Calculated properties

formula & symmetry & case & theory & remark & result & experiment \\
\hline
intermetallic Nb$_{2}$Co$_{3}$Ag & Ama2 & neutral silver-on-cobalt antisite (site 1 of 3), 36-atom simulation cell & HSE06 & - & density of states within about 0.4 eV of the Fermi level 0.657 states/eV per atom & - \\
RbInPo & Cmcm & - & PET-MAD-S 1.6 (machine-learned potential) & - & shear modulus (Hill average) 10.31 GPa; Young's modulus (Hill average) 26.01 GPa; Poisson's ratio (Hill average) 0.261; longitudinal speed of sound in a polycrystal 2.421 km/s; transverse speed of sound in a polycrystal 1.376 km/s; elastic Debye temperature 131.4 K & - \\
Nb$_{5}$SiAs$_{2}$ & I4/mcm & (101) face, 11.4 Å slab & PBEsol & - & surface energy 2.05 J/m2 & - \\
Al$_{2}$BPAs$_{2}$ & P3m1 & cadmium substitutional on aluminum (next to 3 As and 1 P), substituted fraction x = 1/8 & MS2 & doubtful: it includes the strain energy of another functional's geometry & substitution energy 2.05 eV & - \\
Sr2Au2PAs & P-6m2 & (11-20) surface, 6.6 Å film & sX-LDA & doubtful: the gap is so narrow that the bands may be crossed or inverted & calculated band gap 0.11 eV & - \\
BaGa$_{2}$Ge$_{2}$ (barium gallium germanide) & P$\bar{3}$m1 & - & PET-OMAD-S (machine-learned potential) & - & energy of formation -0.35 eV/atom & - \\
intermetallic YPt$_{2}$Cu & I4/mmm & - & r2SCAN & - & lattice constant a 4.136 Å; lattice constant c 7.918 Å; density 13.31 g/cm³; mean distance to the nearest neighbour 2.863 Å; shortest distance between two atoms 2.863 Å & - \\
intermetallic Ca$_{2}$MgAu$_{4}$Ga$_{3}$ & P$\bar{4}$m2 & copper substitutional on gold (site 1 of 3), substituted fraction x = 1/16 & r2SCAN & - & lattice constant a 4.325 Å; lattice constant c 10.97 Å; mean distance from the doped site to its 4 nearest neighbours 2.486 Å; change in volume per atom -0.938 % & - \\
LaIn$_{2}$BiSe$_{4}$ (lanthanum indium bismuth selenide) & P2/m & - & PET-OMat-S (machine-learned potential) & - & shear modulus (Hill average) 16.17 GPa; Young's modulus (Hill average) 41.85 GPa; Poisson's ratio (Hill average) 0.294; longitudinal speed of sound in a polycrystal 3.041 km/s; transverse speed of sound in a polycrystal 1.643 km/s; elastic Debye temperature 173.9 K & - \\
CsRb2Au3As2 & R-3m & - & r2SCAN & doubtful & mean electron mass 0.35 m_e & - \\
CsLiZrF6 & P312 & (11-20) surface, 8.2 Å film & HSE06 & - & surface energy 0.51 J/m2 & - \\
Sb2SeTe2 & P-1 & sheet, 2 layers & rVV10 & - & calculated smallest direct gap 0.402 eV & bulk Sb2SeTe2 (alloy, R-3m): band gap 0.24 eV (300 K, infrared transmission) \\
HfTiNiSi$_{3}$ (hafnium titanium nickel silicide) & Amm2 & (010) face, 5.6 Å slab & PBEsol & - & surface energy 2.10 J/m2 & - \\
intermetallic Fe$_{4}$Co$_{5}$ & I4/mmm & - & EAM (force field) & - & bulk modulus 190 GPa & - \\
rocksalt scandium monosulfide & - & arsenic substitutional on scandium, substituted fraction x = 1/16 & TASK & - & density of states within about 0.4 eV of the Fermi level 0.613 states/eV per atom & - \\
ZnVO$_{3}$ (zinc vanadium oxide) & Cmcm & (010) face, 15.2 Å slab & r2SCAN+rVV10 & - & ionization energy 5.63 eV & - \\
intermetallic TaPd$_{9}$Ga$_{2}$ & P4/mmm & mercury substitutional on gallium, substituted fraction x = 1/8 & HSE06 & doubtful: it includes the strain energy of another functional's geometry & substitution energy 1.40 eV & - \\
intermetallic Y$_{2}$Pd$_{2}$Al & P4/mbm & (100) face, 11.1 Å slab & r2SCAN+SOC & - & density of states within about 0.2 eV of the Fermi level 0.607 states/eV per atom & - \\
L12 Pt$_{3}$In & - & tungsten substitutional on indium, substituted fraction x = 1/8 & HSE06 & - & substitution energy -0.13 eV & - \\
BeZnS$_{2}$ (beryllium zinc sulfide) & Cm & (010) face, 7.2 Å slab & r2SCAN & - & electron affinity 2.96 eV & - \\
Mg2AuGaSe4 & I-42m & neutral Ga vacancy, 32-atom cell & r2SCAN & doubtful & net spin moment of the cell 1.089 μB & - \\
LaBiO$_{2}$Se & P2$_{1}$/m & (010) face, 8.1 Å slab & HSE12s & - & calculated smallest direct gap 3.126 eV & - \\
Al7P4As2Sb & R3m & - & r2SCAN & - & lattice constant a 3.980 Å; lattice constant c 68.44 Å & - \\
PVS4 & P-1 & - & vdW-DF & - & density of states within about 0.4 eV of the Fermi level 0.349 states/eV per atom; largest spin moment on one atom 1.291 μB & - \\